At the r²SCAN level, AsOScSr in Pmc21 shows a Sc quadrupolar coupling magnitude of 34.5 MHz, a highest pure quadrupole resonance frequency of scandium of 7.12 MHz, a V_zz at the As nucleus of 2.59 ×10²¹ V/m², an EFG asymmetry parameter η at the As site of 0.09, an As quadrupolar coupling magnitude of 19.5 MHz and a highest pure quadrupole resonance frequency of arsenic of 9.77 MHz.
According to r²SCAN, Mg2ZnCrN4 in I-42m has a Zn quadrupolar coupling magnitude of 14.4 MHz, a highest pure quadrupole resonance frequency of zinc of 4.32 MHz, a V_zz at the Cr nucleus of 1.86 ×10²¹ V/m², an EFG asymmetry parameter η at the Cr site of 0.00, a Cr quadrupolar coupling magnitude of 6.74 MHz and a highest pure quadrupole resonance frequency of chromium of 3.37 MHz.
According to r2SCAN+U, Ca2VWO6 in C2/m has a V quadrupolar coupling magnitude of 0.854 MHz, a highest pure quadrupole resonance frequency of vanadium of 0.179 MHz, a V_zz at the W nucleus of -2.43 ×10²¹ V/m² and an EFG asymmetry parameter η at the W site of 0.62.
According to r2SCAN+rVV10, C15H13Cl2NOS in P-1 has a N quadrupolar coupling magnitude of 4.96 MHz, a highest pure quadrupole resonance frequency of nitrogen of 3.78 MHz, a V_zz at the S nucleus of 17.9 ×10²¹ V/m², an EFG asymmetry parameter η at the S site of 0.67, a S quadrupolar coupling magnitude of 30.0 MHz and a highest pure quadrupole resonance frequency of sulfur of 16.1 MHz.
According to r²SCAN, AsGeLa2Pt2 in P-6m2 has an As quadrupolar coupling magnitude of 106 MHz and a highest pure quadrupole resonance frequency of arsenic of 52.8 MHz.
At the r²SCAN level, CuNSeSr2 in P4/mmm shows a Cu quadrupolar coupling magnitude of 50.6 MHz, a highest pure quadrupole resonance frequency of copper of 25.3 MHz, a V_zz at the N nucleus of 4.42 ×10²¹ V/m², an EFG asymmetry parameter η at the N site of 0.00, a N quadrupolar coupling magnitude of 2.18 MHz and a highest pure quadrupole resonance frequency of nitrogen of 1.64 MHz.
At the r²SCAN level, Mo2Ti3Zr in P4/mmm shows a Mo quadrupolar coupling magnitude of 2.82 MHz and a highest pure quadrupole resonance frequency of molybdenum of 0.845 MHz.
At the r²SCAN level, BaSi4Sr in C2221 shows a Sr quadrupolar coupling magnitude of 18.2 MHz and a highest pure quadrupole resonance frequency of strontium of 3.03 MHz.
According to r²SCAN, Fe4GeMn2Si in P-4m2 has a Ge quadrupolar coupling magnitude of 1.36 MHz, a highest pure quadrupole resonance frequency of germanium of 0.227 MHz, a V_zz at the Si nucleus of -0.19 ×10²¹ V/m² and an EFG asymmetry parameter η at the Si site of 0.00.
At the r²SCAN level, AlCa2Rh4Si3 in P-4m2 shows an Al quadrupolar coupling magnitude of 2.19 MHz and a highest pure quadrupole resonance frequency of aluminum of 0.657 MHz.
According to r²SCAN, HfLaNi2Si2 in P-3m1 has a Hf quadrupolar coupling magnitude of 583 MHz, a highest pure quadrupole resonance frequency of hafnium of 125 MHz, a V_zz at the Ni nucleus of 3.97 ×10²¹ V/m², an EFG asymmetry parameter η at the Ni site of 0.00, a Ni quadrupolar coupling magnitude of 15.5 MHz and a highest pure quadrupole resonance frequency of nickel of 7.77 MHz.
At the r2SCAN+rVV10 level, Cl6KNaTe in P312 shows a Cl quadrupolar coupling magnitude of 33.4 MHz and a highest pure quadrupole resonance frequency of chlorine of 16.8 MHz.
According to r²SCAN, Al5HfMnNi in I4mm has a Mn quadrupolar coupling magnitude of 11.5 MHz, a highest pure quadrupole resonance frequency of manganese of 3.45 MHz, a V_zz at the Ni nucleus of 1.19 ×10²¹ V/m², an EFG asymmetry parameter η at the Ni site of 0.00, a Ni quadrupolar coupling magnitude of 4.65 MHz and a highest pure quadrupole resonance frequency of nickel of 2.33 MHz.
According to r²SCAN, B10RuTh2 in Pbam has a Ru quadrupolar coupling magnitude of 21.0 MHz and a highest pure quadrupole resonance frequency of ruthenium of 6.24 MHz.
At the r²SCAN level, CuGa2PdSr in P4/nmm shows a Pd quadrupolar coupling magnitude of 34.7 MHz, a highest pure quadrupole resonance frequency of palladium of 10.4 MHz, a V_zz at the Cu nucleus of -0.91 ×10²¹ V/m², an EFG asymmetry parameter η at the Cu site of 0.00, a Cu quadrupolar coupling magnitude of 4.85 MHz and a highest pure quadrupole resonance frequency of copper of 2.43 MHz.
According to r²SCAN, Ir3Ti2V in Pmmm has a V quadrupolar coupling magnitude of 1.46 MHz and a highest pure quadrupole resonance frequency of vanadium of 0.299 MHz.
At the r²SCAN level, MgZn6Ga2 in Immm shows a Ga quadrupolar coupling magnitude of 15.9 MHz and a highest pure quadrupole resonance frequency of gallium of 9.04 MHz.
According to r²SCAN, Cu2ZnO4 in Pbcm has a Zn quadrupolar coupling magnitude of 10.4 MHz and a highest pure quadrupole resonance frequency of zinc of 2.77 MHz.
According to r²SCAN, Al8CoHf2 in P4/mmm has a Co quadrupolar coupling magnitude of 29.0 MHz and a highest pure quadrupole resonance frequency of cobalt of 6.21 MHz.
According to r²SCAN, TiNi6In in P-6m2 has an In quadrupolar coupling magnitude of 6.43 MHz and a highest pure quadrupole resonance frequency of indium of 0.991 MHz.
At the r²SCAN level, Ag3Al2Ga2 in C2/m shows an Al quadrupolar coupling magnitude of 6.68 MHz and a highest pure quadrupole resonance frequency of aluminum of 1.94 MHz.
At the r²SCAN level, HfV2 in I4/mmm shows a V quadrupolar coupling magnitude of 1.28 MHz and a highest pure quadrupole resonance frequency of vanadium of 0.272 MHz.
At the r2SCAN+U level, BiF6LiNi in P42nm shows a Bi quadrupolar coupling magnitude of 95.4 MHz, a highest pure quadrupole resonance frequency of bismuth of 14.7 MHz, a V_zz at the Ni nucleus of -0.72 ×10²¹ V/m², an EFG asymmetry parameter η at the Ni site of 0.61, a Ni quadrupolar coupling magnitude of 2.80 MHz and a highest pure quadrupole resonance frequency of nickel of 1.49 MHz.
Measurements on CaGa2 (P63/mmc) find a quadrupole coupling of 18.3 MHz (for Ga, for ⁶⁹Ga, by nuclear magnetic resonance, on a powder). According to r²SCAN, CaGa2 in Imma has a Ga quadrupolar coupling magnitude of 7.31 MHz and a highest pure quadrupole resonance frequency of gallium of 4.01 MHz.